CMnN2Ti2 in #156
functional: DFT-PBE
density of states within about 0.2 eV of the Fermi energy: 0.533 states/eV per atom
spin polarization P close to the Fermi level: -3.20 %
largest atomic spin magnetic moment: 1.821 μB

HfSiTe, two-dimensional crystal, +1% biaxial strain in its plane
functional: DFT-r2SCAN
remark: doubtful
density of states within about 0.2 eV of the Fermi energy: 0.279 states/eV per atom

Ag2AuSn in #225, on the lattice of Ag2NiSn
functional: DFT-r2SCAN
density of states within about 0.2 eV of the Fermi energy: 0.235 states/eV per atom
average electron speed at the Fermi level: 12.49 10⁵ m/s

D019 InTi3
functional: DFT-r2SCAN
remark: doubtful
density of states within about 0.2 eV of the Fermi energy: 0.743 states/eV per atom

AlCu2Mo in #216
functional: DFT-PBE
density of states within about 0.2 eV of the Fermi energy: 0.813 states/eV per atom
average electron speed at the Fermi level: 2.787 10⁵ m/s
spin polarization P close to the Fermi level: 14.02 %
largest atomic spin magnetic moment: 1.115 μB
intraband plasma frequency ωp (isotropic average): 3.882 eV
mean ρ0 × λ over crystal directions: 11.11 10⁻¹⁶ Ω m²

CoPd in #12
functional: DFT-PBE
density of states within about 0.2 eV of the Fermi energy: 1.176 states/eV per atom
average electron speed at the Fermi level: 2.657 10⁵ m/s
spin polarization P close to the Fermi level: -78.06 %
largest atomic spin magnetic moment: 1.968 μB
lab value: CoPd (alloy, Fm-3m): ordered moment = 2 μB (for Co, neutron diffuse scattering)

Pt2SSe3 in P3m1
functional: rev-vdW-DF2
remark: doubtful
density of states within about 0.2 eV of the Fermi energy: 0.195 states/eV per atom

InMn3N in #221
functional: revPBE
density of states within about 0.2 eV of the Fermi energy: 0.797 states/eV per atom
spin polarization P close to the Fermi level: -29.20 %
largest atomic spin magnetic moment: 1.089 μB

MoN2Zr3 in #44
functional: DFT (LDA)
density of states within about 0.2 eV of the Fermi energy: 0.553 states/eV per atom

ordered W0.375Mo0.625 in #5
functional: DFT-r2SCAN
density of states within about 0.2 eV of the Fermi energy: 0.510 states/eV per atom

rock-salt SbY in #225
functional: WC
density of states within about 0.2 eV of the Fermi energy: 0.148 states/eV per atom

CHf in #225, on the lattice of TiC
functional: DFT-PBEsol
density of states within about 0.2 eV of the Fermi energy: 0.124 states/eV per atom

BaCCoO2 in #123, on the lattice of SrCoCO2
functional: DFT-PBE
density of states within about 0.2 eV of the Fermi energy: 0.681 states/eV per atom
spin polarization P close to the Fermi level: -35.41 %
largest atomic spin magnetic moment: 0.736 μB

Hf3Zn in #25
functional: DFT-PBE
density of states within about 0.2 eV of the Fermi energy: 0.860 states/eV per atom
average electron speed at the Fermi level: 2.128 10⁵ m/s

β′-AgMg
functional: r²SCAN+rVV10
density of states within about 0.2 eV of the Fermi energy: 0.262 states/eV per atom
average electron speed at the Fermi level: 13.80 10⁵ m/s

Pt, -1% biaxial strain in the (001) plane
functional: WC
density of states within about 0.2 eV of the Fermi energy: 1.860 states/eV per atom
average electron speed at the Fermi level: 4.093 10⁵ m/s